Simulation summary

titanite-type CaSi$_{2}$O$_{5}$ by BLYP → elastic constant C33 328 GPa, elastic constant C44 39.0 GPa, elastic constant C66 88.1 GPa
AsI$_{3}$ (arsenic(III) iodide) in R$\bar{3}$ by PBEsol (remark: it relaxed far from the starting structure) → volume 36.5 Å³/atom [expt.: volume 40.19 Å³/atom (diffraction)]